Within DFT (PBE), bcc In is found to have an average volume per atom of 27.3 Å^3/atom. Experimentally, In (I4/mmm) has a volume of 26.14 Å³/atom (diffraction). NiCoFe$_{2}$ [P4/mmm, No. 123] was studied in MACE-MPA-0 (machine-learned potential), where its average volume per atom equals 11.5 Å^3/atom.